With PET-OMAD-S (machine-learned potential), we obtain for cubic BaCaTi2O6 [Fm-3m] a cell volume per atom of 12 A^3/atom. With GGA-PBE, we obtain for rhombohedral InGaZnO4 [R3m] (+1.5% biaxial strain parallel to (0001), zero out-of-plane strain) an energy difference ΔE with respect to the unstrained lattice of 5.779 meV atom⁻¹ and an average in-plane stress (tensile positive) of 4.905 GPa. With B3LYP, we obtain for trigonal Hf2SSe3 [P3m1] ((0001)-plane biaxial strain: -1.5%) a calculated minimum direct band gap of 2.296 eV. Measurements on unstrained Hf2SSe3 (alloy, P-3m1) find a band gap of 1.35 eV (300 K, optical absorption edge). Calculations on Bi2Se3 [Pnma] (+1% biaxial strain in the (100) plane) with PBE+D3(BJ) yield a distance from Bi to its farthest first-shell neighbor of 3.415 Å and an out-of-plane strain ε_⊥ for the (100) orientation of -0.890 %.